{"formula": "Na5CuO2S", "sg": "P4/mmm", "xc": "DFT-HSE06", "computed energy gap [eV]": 3.2}
{"formula": "Gd₃Ni₃IrGa₂", "sg": "C2/m", "xc": "DFT-r2SCAN", "computed energy gap [eV]": 0.0}
{"formula": "tricalcium aluminate (Ca₃Al₂O₆)", "sg": "I4/mmm", "xc": "DFT-HSE06", "computed energy gap [eV]": 4.2}
{"formula": "Ba₂CoF₆", "sg": "Fm-3m", "xc": "DFT-r2SCAN", "computed energy gap [eV]": 1.8}
{"formula": "Ni₅F₁₂", "sg": "Cmmm", "xc": "r²SCAN+U", "computed energy gap [eV]": 0.7}
{"formula": "NaBaAlF₆", "sg": "P4₂/mmc", "xc": "DFT-HSE06", "computed energy gap [eV]": 9.6}
{"formula": "spinel Lu₂MgSe₄", "xc": "DD-RSH-CAM with spin-orbit coupling", "computed energy gap [eV]": 2.6}
{"formula": "Cs₃NiO₂(O₂)₂", "sg": "P-1", "xc": "r²SCAN+U", "computed energy gap [eV]": 0.7}
{"formula": "CsAuO", "sg": "Cmcm", "xc": "GW (G0W0@HSE06)", "computed energy gap [eV]": 3.5}
{"formula": "Sr3CrO5", "sg": "P63mc", "xc": "r²SCAN+U", "computed energy gap [eV]": 2.3}
{"formula": "AgMn₂Se₃", "sg": "Cc", "xc": "r²SCAN+rVV10", "computed energy gap [eV]": 0.0}
{"formula": "NaSbSe₂", "sg": "P2₁/c", "measured": "NaSbSe2 (Fm-3m): band gap 1.3 eV (298 K, approximate)", "xc": "DD-r²SCANH with spin-orbit coupling", "computed energy gap [eV]": 1.2}
{"formula": "rubidium hexafluoroantimonate (RbSbF₆)", "sg": "Fm-3m", "xc": "DFT-HSE06", "computed energy gap [eV]": 8.0}
{"formula": "UCr2Si2", "sg": "I4/mmm", "xc": "DFT-r2SCAN", "computed energy gap [eV]": 0.0}
{"formula": "hieratite (potassium fluorosilicate)", "measured": "optical gap 9.6 eV (powder, 7.3 K, exciton peak in synchrotron VUV luminescence excitation spectrum)", "xc": "an optimally tuned hybrid", "computed energy gap [eV]": 13.7}
{"formula": "chalcopyrite CuBS₂", "measured": "optical gap 3.61 eV (at an unstated temperature, by diffuse reflectance, on a powder)", "xc": "DD-RSH-CAM with spin-orbit coupling", "computed energy gap [eV]": 3.1}
{"formula": "BaCd₂P₂", "sg": "P-3m1", "measured": "band gap 1.51 eV (extrapolated with Varshni's formula, for 0 K, by photoluminescence)", "xc": "DFT-HSE06", "computed energy gap [eV]": 1.5}
{"formula": "Cs₃YF₆", "sg": "R-3c", "xc": "DFT-HSE06", "computed energy gap [eV]": 8.2}
{"formula": "TaI₃Br", "sg": "C2/m", "xc": "DFT-HSE06", "computed energy gap [eV]": 1.2}
{"formula": "ScRh3B", "sg": "Pm", "xc": "DFT-r2SCAN", "computed energy gap [eV]": 0.0}
{"formula": "Rb2YbZnF6", "sg": "Fm-3m", "xc": "DFT-HSE06", "computed energy gap [eV]": 1.6}
{"formula": "HeSiO₂", "sg": "R32", "xc": "PBE0", "computed energy gap [eV]": 9.6}
{"formula": "TlLuZrS₆", "sg": "Pmmm", "xc": "DFT-HSE06", "computed energy gap [eV]": 0.9}
{"formula": "AcNbO₄", "sg": "I4₁/a", "xc": "DFT-HSE06", "computed energy gap [eV]": 6.1}
{"formula": "CrTi₂O₆", "sg": "P4₂/mnm", "xc": "DFT-PBE", "computed energy gap [eV]": 0.0}
{"formula": "cubic Rb3Bi", "sg": "Fm-3m", "xc": "DFT-HSE06", "computed energy gap [eV]": 0.6}
{"formula": "NaZnAs", "sg": "P6₃/mmc", "xc": "DFT-r2SCAN", "computed energy gap [eV]": 1.0}
{"formula": "Zr₅HgZn₄", "sg": "R-3m", "xc": "DFT-HSE06", "computed energy gap [eV]": 0.0}
{"formula": "YNiB₂", "sg": "Cmcm", "xc": "DFT-r2SCAN", "computed energy gap [eV]": 0.0}
{"formula": "Ti₂CN", "sg": "R-3m", "xc": "DFT-PBE", "computed energy gap [eV]": 0.0}
{"formula": "Mg₃WN₄", "sg": "Cmcm", "xc": "DFT-HSE06", "computed energy gap [eV]": 4.2}
{"formula": "rubidium ferrite (RbFeO₂)", "sg": "I-42d", "xc": "DFT-r2SCAN", "computed energy gap [eV]": 2.6}